First-principles data

Ir3Te2Se4 (Cm) by r²SCAN → avg. distance from Te to its 3 NNs 2.619 Å, avg. distance from Se to its 3 NNs 2.521 Å
beta-N4Si3 by HSE06 → calculated bandgap energy 5.8 eV [experiment: N4Si3 (amorphous): band gap = 5.0 eV (stoichiometric)]
S3SeSnTi (#6) by SevenNet-l3i5 (machine-learned potential) (remark: doubtful: it includes the strain energy of another functional's geometry) → ΔE_f -0.8 eV atom⁻¹
AlAs3GaIn(11-20) (#156), 6.2-Å-thick slab by PBEsol → EA 4.8 eV
NiSe (#129), 2D form, N = 2 layers by PBE+D3(BJ) → cleavage energy 0.9 J/m2
nitratine (NNaO3) (#167) by HSE06@PBE → calculated bandgap energy 5.1 eV
Hf3S6Se2Sn3Te4 (#143) by PBE (remark: doubtful: it includes the strain energy of another functional's geometry) → excess enthalpy over a mechanical mixture of P3m1 SnHfS2Se2 and P3m1 SnHfS2Te2 2.429 meV/atom
rhombohedral S2W, 2D form, N = 2 layers by HSE06@PBE (remark: doubtful: the step to a band edge, which was taken from another method's bands, may not hold here) → calculated bandgap energy 2.0 eV [experiment: S2W (R3m): optical gap = 2.0 eV (nanostructure, 1 layer, 295 K, photoluminescence)]
H3LuO3 (#173), substitutional La on the Lu site, 1 out of 4 by PBEsol → unit cell dimension a 6.229 Å, lattice constant c 3.517 Å, avg. dopant–NN distance (15 neighbors) 2.640 Å, change in average atomic volume 5.576 %
As3SeZr2 (#99), neutral As monovacancy (5-fold site), 24-site supercell, all Δμ = 0 relative to the elemental phases by SevenNet-l3i5 (machine-learned potential) → E_form 2.0 eV
B4Co4Ni3Pt (#38) by PET-OMat-S (machine-learned potential) → volume 9 Å^3/atom
Cd3SeS2 (Imm2) by r²SCAN → unit cell dimension a 4.216 Å, b-axis length 12.65 Å, lattice constant c 5.958 Å, mass per unit volume 5.019 g cm⁻³, average nearest-neighbor distance 2.562 Å, minimum atomic pair distance r_min 2.546 Å